According to r2SCAN meta-GGA, MgIr2Ga in P4/mmm (+0.75% biaxial strain in the (100) plane) has a cell volume per atom of 14.2 Å³/atom.
According to PET-OMat-S (machine-learned potential), Au has a cell volume per atom of 17.9 Å³/atom. When it is measured, the volume is 16.96 Å³/atom (diffraction).
According to DFT (PBEsol), orthorhombic K2AuBr2Cl2 in Cmmm, orthorhombic ((001) in-plane biaxial strain of -1%) has a cell volume per atom of 30.3 Å³/atom.
According to optB88-vdW, tetragonal ScCuO2 in P-421m, tetragonal has a cell volume per atom of 11.1 Å³/atom. In the lab, ScCuO2 (P63/mmc) shows a volume of 12.79 Å³/atom (300 K, diffraction).
At the mBEEF level, tetragonal Ta2MoSi2 in P4/mbm, tetragonal shows a cell volume per atom of 14.8 Å³/atom.
At the PET-OMAD-S+D3(BJ) (machine-learned potential) level, orthorhombic ZnCd2S3 in Cmc21, orthorhombic shows a cell volume per atom of 22.1 Å³/atom.
According to r2SCAN meta-GGA, trigonal Ga2Al2P3As in P3m1, trigonal has a cell volume per atom of 21.0 Å³/atom.
At the HISS+SOC level, tetragonal RhNi2AgAl4 in P4/mmm, tetragonal shows a cell volume per atom of 13.1 Å³/atom.
According to HSE06 hybrid DFT, cubic LaAu4In in F-43m, cubic has a cell volume per atom of 21.2 Å³/atom.
According to PET-MAD-S 1.6 (machine-learned potential), tetragonal MgSnN2 in I-42d, tetragonal has a cell volume per atom of 14.0 Å³/atom.
According to DFT (PBEsol), Be2Zn3CdSe2Te4 in C2 (-1% uniaxial strain along [100]) has a cell volume per atom of 24.8 Å³/atom.
At the r²SCAN+SOC level, cubic CaYIr4 in F-43m, cubic shows a cell volume per atom of 17.9 Å³/atom.
According to r2SCAN meta-GGA, tetragonal AlAs in P42/mnm, tetragonal (uniaxial strain ∥ [110]: -1.2%) has a cell volume per atom of 23.8 Å³/atom. When unstrained AlAs (F-43m) is measured, the volume is 22.67 Å³/atom (diffraction).
According to rev-vdW-DF2, cubic PdAlSn in F-43m, cubic has a cell volume per atom of 19.8 Å³/atom.
At the PET-OMat-S+D3(BJ) (machine-learned potential) level, orthorhombic GaAl2N3 in Immm, orthorhombic shows a cell volume per atom of 8.6 Å³/atom.
At the PET-OMat-S (machine-learned potential) level, Al4P3Sb in Amm2 shows a cell volume per atom of 23.0 Å³/atom.
According to DFT-LDA, tetragonal ZnPbP2 in I-42d, tetragonal has a cell volume per atom of 22.6 Å³/atom.
At the r2SCAN meta-GGA level, hexagonal YNi3Au2 in P6/mmm, hexagonal shows a cell volume per atom of 16.0 Å³/atom.
According to DFT (PBEsol), cubic MgTiIrGa in F-43m, cubic has a cell volume per atom of 14.7 Å³/atom.
According to PET-OMat-S (machine-learned potential), triclinic LaTeO3F in P-1, triclinic (uniaxial strain ∥ [100]: +0.5%) has a cell volume per atom of 20.6 Å³/atom.
At the r2SCAN meta-GGA level, hexagonal TaMoRu3Rh3 in P-6m2, hexagonal shows a cell volume per atom of 14.2 Å³/atom.
According to PET-MAD-S 1.6 (machine-learned potential), MgSn5 in P-62m has a cell volume per atom of 26.0 Å³/atom.
At the r²SCAN+D3(BJ) level, trigonal ReVS3Te in P3m1, trigonal shows a cell volume per atom of 19.7 Å³/atom.
At the DFT (PBEsol) level, trigonal ordered InP0.5As0.5 in P3m1, trigonal ((0001) in-plane biaxial strain of -2.4%) shows a cell volume per atom of 25.8 Å³/atom.